{"formula": "IrAlSi", "sg": "No. 216", "xc": "r2SCAN meta-GGA", "volume [Å³/atom]": 16}
{"formula": "Nb4WSnC4", "sg": "No. 187", "xc": "r2SCAN meta-GGA", "volume [Å³/atom]": 13}
{"formula": "LaPtSb", "sg": "No. 194", "xc": "r²SCAN+rVV10", "volume [Å³/atom]": 25}
{"formula": "La4Th", "sg": "No. 139", "xc": "r2SCAN meta-GGA", "volume [Å³/atom]": 36}
{"formula": "Ba5Re3O15Br", "sg": "No. 185", "xc": "r²SCAN+rVV10", "volume [Å³/atom]": 17, "expt.": "volume = 16.90 Å³/atom (diffraction)"}
{"formula": "Y4O5S", "sg": "No. 164", "xc": "rev-vdW-DF2", "volume [Å³/atom]": 15}
{"formula": "NaIrO3", "sg": "No. 167", "xc": "r2SCAN meta-GGA", "volume [Å³/atom]": 11}
{"formula": "Nb2Te", "sg": "No. 129", "xc": "r2SCAN meta-GGA", "volume [Å³/atom]": 22}